formula & symmetry & case & experiment & functional & remark & calculated E_gap [eV] \\
\hline
Mg4Nb2O9 & P321 & P321 order with 8% unlike pairs & - & HSE & - & 3.58 \\
hexagonal Cl2 F1 La1 & P6₃/mmc & -0.8% equibiaxial strain in (0001) & - & HSE12s & - & 6.15 \\
KAg3ZrSe2S2 & Cmm2 & +3% biaxial strain in the (001) plane, other dimensions held & - & GLLB-SC & - & 2.33 \\
Al7As4Sb3 & R3 & +2.4% uniaxial strain along [0001], other dimensions held & Al7As4Sb3 (alloy, F-43m): band gap = 1.64 eV (film, photocurrent spectrum) & HSE & - & 1.83 \\
monoclinic C₆H₈N₂O₂ & P2₁/c & - & - & LDA & - & 2.13 \\
B20 RuGe & P213 & +1.5% uniaxial strain along [001], other dimensions held & unstrained RuGe (B20 cubic, P213): band gap = 0.15 eV (ceramic, electrical resistivity) & r2SCAN0 & doubtful & 1.30 \\
cubic Pt1 W3 & Pm3̄n & - & - & WC & - & 0.00 \\
Sr2ZrRuO6 & I4/m & - & - & r²SCAN & - & 0.00 \\
monoclinic C₁₈H₁₂N₂O₂ & C2 & at 4 GPa & - & OFR2 & - & 2.68 \\
rhombohedral Bi1 Co1 Sn1 & R3̄m & - & - & HSE06+D3(BJ) & - & 0.00 \\
monoclinic As1 Cr1 Se4 & C2/m & 120° spiral magnetic order & - & HSE & - & 0.00 \\
K2SnF6 & P-31m & - & - & HSE & - & 7.83 \\
monoclinic Au2 Ga2 Pd3 & C2/m & -3% strain along [001], no Poisson relaxation & - & r²SCAN & - & 0.00 \\
orthorhombic Ba2 Ge1 Mg6 Si2 & Imm2 & - & - & HSE & - & 0.00 \\
monoclinic Cs3 O4 Rb1 Rh1 & Cm & sheared by +3.6% between the [010] and [100] axes & - & HSE & - & 2.39 \\
tetragonal La3 Ni2 S6 & I4/mmm & +2.4% equibiaxial strain in (001) & - & PBEsol+DMFT & - & 0.00 \\
tetragonal Cr1 Li2 O4 Pb1 & I4̄2m & - & - & HSE & - & 1.86 \\
rhombohedral Al3 As8 Ga5 & R3m & - & - & EV93 & - & 1.28 \\
monoclinic C1 Ge1 Si2 & Cm & +1.5% equibiaxial strain in (001) & - & LDA & - & 0.00 \\
trigonal Au1 In1 Ni8 Sn2 & P3m1 & - & - & AM05 & - & 0.00 \\
9R-BaGeO3 & R-3m & - & - & TASK & - & 3.46 \\
tetragonal Cd1 Cu2 Sn1 Te4 & I4̄2m & +2.4% equibiaxial strain in (110) & - & HSE & - & 0.41 \\
orthorhombic Cu1 La2 O4 & Cmce & under uniaxial strain of +3% in the [010] direction & - & vdW-DF3-opt2 & - & 0.00 \\
monoclinic C₆H₈O₅ & P2/c & at 2 GPa & - & rVV10 & - & 2.55 \\